With DFT-PBE, we obtain for B2 CaCd in Pm-3m a density of states within about 0.2 eV of the Fermi level of 0.719 states/eV per atom, a shear modulus (Hill average) of 19.36 GPa, a Young's modulus (Hill average) of 48.27 GPa, an elastic constant C11 of 46.48 GPa, an elastic constant C12 of 24.36 GPa and an elastic constant C44 of 28.16 GPa.

With PET-OMAD-S (machine-learned potential), we obtain for Li8SeS3 in Pm-3m a volume of 15.6 Å³/atom.

When unstrained TiH2 (Fm-3m) is measured, the band gap is 0 eV (metallic, no gap). With DFT-PBEsol, we obtain for delta-TiH2 (-4.5% equibiaxial strain in (001), other strain components zero) a theoretical band gap of 0.00 eV.

When GeO2 (P42/mnm) is measured, the volume is 9.20 Å³/atom (diffraction). With PBEsol+D3, we obtain for beta-cristobalite-type GeO2 in No. 122 a volume of 15.0 Å³/atom.

Calculations on SrAs2O6 in P-31m with PET-OMat-S (machine-learned potential) yield a lowest optical phonon at the zone centre (negative if imaginary) of 115.4 cm⁻¹, a mean lattice thermal conductivity at 300 K of 10.39 W/(m K), a lattice thermal conductivity across the c axis at 300 K of 12.67 W/(m K), a lattice thermal conductivity along the c axis at 300 K of 5.818 W/(m K) and a mean lattice thermal conductivity at 300 K with a single isotope of each element of 10.42 W/(m K).

With DFT-PBEsol, we obtain for the Nb-V compound Nb3V in No. 225 a volume of 16.4 Å³/atom.

With DFT-PBE, we obtain for Ti in No. 191 (remark: without LO-TO splitting) a top optical phonon of 225 cm-1.

In the lab, MgO (Fm-3m) shows a Young's modulus of 303.4 GPa (ceramic). In the lab, MgO (periclase, Fm-3m) shows a shear modulus of 130.3 GPa (298 K). Calculations on B4 MgO with DFT-PBEsol yield a shear modulus (Hill average) of 41.05 GPa, a Young's modulus (Hill average) of 109.8 GPa, an elastic constant C11 of 190.9 GPa, an elastic constant C12 of 102.2 GPa and an elastic constant C13 of 97.56 GPa.

Calculations on Al3PN2 in No. 36 with optB88-vdW (remark: doubtful: it includes the strain energy of another functional's geometry) yield an energy of mixing from AlN and AlP in the P63mc structure of 149.4 meV/atom.

With DFT (LDA), we obtain for CsCl-type IrAl (under 10 GPa pressure) a theoretical band gap of 0.00 eV.

With DFT-PBEsol, we obtain for half-Heusler ZrNiGe in F-43m a density of 7.494 g/cm³, a mean distance to the nearest neighbour of 2.521 Å, a lattice constant a of 5.821 Å and a mean distance from the Zr site to its 4 nearest neighbours of 2.521 Å.

Calculations on the Ag-Cu-Sn compound AgCuSn in No. 216 (lattice parameters set to AgCuAl values) with DFT-PBEsol yield an electron-phonon coupling constant λ of 0.266 and an electrons' mean free path at 300 K of 20.81 nm.

Calculations on rutile-type IrO2 (biaxial ε∥ = -1.2%, (001) plane) with DFT-PBEsol yield a strain normal to the (001) plane of 0.767 %.

Experiment gives AuCu3 (Pm-3m) a band gap of 0 eV (a metal, no gap). Calculations on L12 AuCu3 in Pm-3m with DFT-PBE yield a theoretical band gap of 0.00 eV.

With DFT-HSE06, we obtain for Al2BP3 in No. 156 (biaxial ε∥ = -0.8%, (0001) plane) a theoretical band gap of 1.54 eV.

With LAK, we obtain for the Y-Pt-Sn compound YPt2Sn in No. 225 an energy of formation of -0.90 eV/atom.

Calculations on Al2NP in No. 115 with DFT-PBE yield a density of states within about 0.2 eV of the Fermi level of 0.091 states/eV per atom.

With PET-MAD-S 1.6+D3(BJ) (machine-learned potential), we obtain for B2NP in No. 115 an energy of formation of -0.49 eV/atom.

Calculations on zinc-blende AlAs in F-43m (+1.6% biaxial strain in the (111) plane, other dimensions held) with PET-MAD-S 1.6 (machine-learned potential) yield an energy relative to the unstrained cell of 6.182 meV/atom and a mean in-plane stress, positive in tension of 2.592 GPa.

Calculations on Li2F in P-3m1 with PET-MAD-S 1.6 (machine-learned potential) yield an energy of formation of -2.03 eV/atom.

Calculations on InAl2P2As in P3m1 with PET-MAD-S 1.6 (machine-learned potential) yield a lowest optical phonon at the zone centre (negative if imaginary) of 58.45 cm⁻¹, a mean lattice thermal conductivity at 300 K of 24.65 W/(m K), a lattice thermal conductivity across the c axis at 300 K of 29.80 W/(m K), a lattice thermal conductivity along the c axis at 300 K of 14.37 W/(m K) and a mean lattice thermal conductivity at 300 K with a single isotope of each element of 24.68 W/(m K).

With DFT-HSE06, we obtain for yttrium aluminum nitride (YAlN2) in No. 156 a theoretical band gap of 2.91 eV.

Calculations on Ca2ZnN2 in I4/mmm (at 8 GPa) with PET-OMAD-S (machine-learned potential) (remark: without LO-TO splitting) yield a top optical phonon of 708 cm-1.

Measurements on unstrained BaS (NaCl type, Fm-3m) find a smallest direct gap of 3.94 eV (single crystal, 2 K, direct gap at X point). Calculations on B1 BaS (+1.5% equibiaxial strain in (111), other strain components zero) with PBE0 yield a theoretical smallest direct gap of 4.194 eV.